DFT results

PBE gives Ba2ZrSnO6 [P4/mmm] (external pressure of 6 GPa) a frequency of the lowest Γ-point optical mode (negative values denote imaginary frequencies) of 90.89 1/cm and an average ε∞ of 4.640. LDA predicts that ZrSiC2 [Cm] (remark: doubtful) has an average electron effective mass of 1.80 mₑ. PET-OMAD-S+D3(BJ) (machine-learned potential) gives BiSbSe3 [R3m] (+0.5% isotropic strain within the (0001) plane) (remark: without LO-TO splitting) a highest-frequency Γ mode without LO–TO splitting of 197 1/cm. RPBE gives AlRhCo2 [R-3m] (on the lattice of IrRhCo2) an electronic density of states near the Fermi level (within about 0.2 eV) of 1.157 states/eV per atom, a Fermi-surface average of vF of 2.476 10⁵ m/s, a spin polarisation in the vicinity of the Fermi level of -40.82 % and a largest atomic spin magnetic moment of 1.389 μ_B. AM05 predicts that SnSi11 [C222] has an electronic density of states near the Fermi level (within about 0.4 eV) of 0.368 states/eV per atom. revPBE gives rocksalt RbF [Fm-3m] (remark: without LO-TO splitting) a highest-frequency Γ mode without LO–TO splitting of 110 1/cm. In experiments on RbF (Fm-3m), the highest zone-centre phonon is 156 cm⁻¹ (far-infrared reflection). PBE+D3(BJ) predicts that WMoS4 [P-6m2] (at 1.5 GPa) has a calculated smallest direct gap of 1.581 eV. Measurements on Mo0.5W0.5S2 (alloy, P63/mmc) at ambient pressure find a smallest direct gap of 1.86 eV (300 K, A exciton transition energy, exciton binding not added). WC predicts that Cs2PbGeI6 [Fm-3m] (remark: doubtful: it includes the strain energy of another functional's geometry) has an enthalpy of formation of -1.08 eV per atom. PBEsol predicts that Cr3Fe3Ni2C2 [P-4m2] (+1.6% uniaxial strain along [110], other dimensions held) (remark: doubtful) has a calculated bandgap energy of 0.00 eV. vdW-DF-cx gives Pb2TiSnO6 [P4/mmm] an average electron effective mass of 0.72 mₑ. GFN1-xTB (tight binding) gives Al5NP4 [R3m] (remark: without LO-TO splitting) a highest-frequency Γ mode without LO–TO splitting of 516 1/cm. PBEsol predicts that MgMn3S4 [P-4m2] has an enthalpy of formation of -0.76 eV per atom. revPBE gives NiAg [P-6m2] a volume per atom of 14.8 Å3/atom. PBE predicts that Fe3Co5 [Pmm2] (uniaxial strain ∥ [001]: -1.5%) has an electronic density of states near the Fermi level (within about 0.2 eV) of 0.879 states/eV per atom, a spin polarisation in the vicinity of the Fermi level of -65.05 %, a largest atomic spin magnetic moment of 2.735 μ_B, an energy difference ΔE with respect to the unstrained lattice of 2.170 meV/atom and a uniaxial normal stress (compression negative) of -3.776 GPa. PBE predicts that YP [P6_3/mmc] has a volume per atom of 28.0 Å3/atom. Experimentally, YP (Fm-3m) has a volume of 22.69 Å³/atom (diffraction). SevenNet-0 (machine-learned potential) predicts that Sr2SO [P4/mmm] has an enthalpy of formation of -2.24 eV per atom. PBE gives VFeO3 [R3] (on the lattice of CrFeO3) an electronic density of states near the Fermi level (within about 0.2 eV) of 0.890 states/eV per atom and a largest atomic spin magnetic moment of 3.478 μ_B. optB88-vdW predicts that LaRhSn3 [I4mm] has a volume per atom of 25.5 Å3/atom. r²SCAN predicts that Mg6SeTe5 [Cmmm] has a lattice constant a of 5.872 Å, a lattice parameter b of 17.65 Å, a lattice parameter c of 5.873 Å, a crystal density of 4.709 g/cm3, an avg. NN distance rNN of 2.869 Å and a minimum distance from Te to its nearest neighbors of 2.906 Å. PBEsol gives CoNiB2 [Amm2] (-3% isotropic strain within the (001) plane) a lattice constant a of 2.884 Å, a lattice parameter b of 2.788 Å, a lattice parameter c of 7.404 Å, a crystal density of 7.768 g/cm3, an avg. NN distance rNN of 1.933 Å and a minimum distance from B to its nearest neighbors of 1.789 Å. MACE-MPA-0+D3(BJ) (machine-learned potential) predicts that YIn2AlN4 [I4/mmm] (external pressure of 4 GPa) has a frequency of the lowest Γ-point optical mode (negative values denote imaginary frequencies) of -318.1 1/cm. PET-OMAD-S (machine-learned potential) gives rock-salt CsCl [Fm-3m] (+1% uniaxial strain along [110]) a volume per atom of 41.0 Å3/atom. Experimentally, unstrained CsCl (Fm-3m) has a volume of 43.24 Å³/atom (diffraction). rev-vdW-DF2 predicts that ordered MoSe0.75Te1.25 [P3m1] (+1.12% [1-100]/[0001] shear strain) (remark: doubtful: the gap is so narrow that the bands may be crossed or inverted) has a calculated smallest direct gap of 0.840 eV. MACE-MPA-0 (machine-learned potential) predicts that NbZr2Ta5Si4 [Cmm2] has a frequency of the lowest Γ-point optical mode (negative values denote imaginary frequencies) of 71.48 1/cm. LAK gives CaNi2Si2 [I4/mmm] an electronic density of states near the Fermi level (within about 0.2 eV) of 0.560 states/eV per atom. PBEsol gives ω-Zr a frequency of the lowest Γ-point optical mode (negative values denote imaginary frequencies) of 68.13 1/cm. PBE predicts that Pt5NiGe2Si2 [Cm] has an electronic DOS g(EF) of 0.388 states/eV per atom. PBEsol gives PdZrP2 [P4/nmm] (on the lattice of NiZrP2) an electronic density of states near the Fermi level (within about 0.2 eV) of 0.467 states/eV per atom. r2SCAN+D3(BJ) gives Mo2SSe2Te [Pm] (-3% uniaxial strain along [010], other dimensions held) an energy difference ΔE with respect to the unstrained lattice of 11.87 meV/atom and a uniaxial normal stress (compression negative) of -6.098 GPa. RPBE gives Cs2HfZrBr6 [P-3m1] a volume per atom of 35.9 Å3/atom. r²SCAN gives BaFe2TiO6 [R3] (+1% uniaxial strain along [0001]) a total magnetic moment per atom of 0.00 Bohr magnetons per atom. PBEsol predicts that HfC [R3m] has an enthalpy of formation of -0.34 eV per atom. In the lab, HfC (NaCl-type, Fm-3m) shows a formation enthalpy of -208 kJ/mol.